DFT results

| Formula | Symmetry | Method | Remark | Volume per atom [Å^3/atom] | expt. |
|---|---|---|---|---|---|
| orthorhombic NiSn2 | Pnma | LDA | - | 19 | - |
| TaPt2 | Cmcm | PET-MAD-S 1.6 (machine-learned potential) | - | 16 | volume 15.90 Å³/atom (diffraction) |
| tetragonal Ca3SnO | P4/mmm | PBEsol | - | 22 | Ca3SnO (Pm-3m): volume 22.59 Å³/atom (diffraction) |
| triclinic Pd2SiGe5P4 | P1 | PBEsol | - | 18 | - |
| monoclinic La2AgSi2 | C2/m | PBEsol | - | 23 | - |
| Sr3Lu2O5Te | P4/mmm | PBEsol | - | 19 | - |
| monoclinic Ru2IrCo2 | Cm | PBEsol | - | 12 | - |
| orthorhombic HgSe | Cmc2_1 | PBEsol | - | 29 | HgSe (F-43m): volume 28.15 Å³/atom (diffraction) |
| triclinic CoNi2B | P1 | PBEsol | - | 9 | - |
| tetragonal Ta8VMo3 | I4mm | MACE-MPA-0 (machine-learned potential) | - | 17 | - |
| orthorhombic Pd8AuIn2 | Immm | r²SCAN | - | 17 | - |
| orthorhombic SrAuSn | Cmcm | PBEsol | - | 26 | SrAuSn (Pnma): volume 25.91 Å³/atom (diffraction) |
| CuCoS2 | P21/m | r²SCAN | - | 16 | - |
| Mg2GeO4 | Cmc21 | r²SCAN | - | 9 | Mg2GeO4 (Fd-3m): volume 10.01 Å³/atom (diffraction) |
| monoclinic Sr3PdCu | P2_1/m | PBEsol | - | 32 | - |
| trigonal Cs2Br2ClF3 | P3m1 | PBEsol | - | 34 | - |
| rhombohedral Zr2AlN | R-3m | PBEsol | - | 16 | - |
| monoclinic NiAg2Cu5 | Cm | EAM (force field) | - | 13 | - |
| tetragonal TiVC | I-4m2 | PBEsol | - | 12 | - |
| tetragonal MoAl | P4/nmm | r²SCAN+SOC | - | 15 | - |
| orthorhombic MnCo2Ge | Cmmm | PET-OMat-S (machine-learned potential) | - | 12 | - |
| Zr4Cd2O | P-1 | HSE06 | - | 19 | - |
| hexagonal LiBC | P-6m2 | PET-OMAD-S (machine-learned potential) | - | 8 | - |
| hexagonal RbMnBr3 | P6_3/mmc | r²SCAN | not the ground state | 32 | volume 31.55 Å³/atom (diffraction) |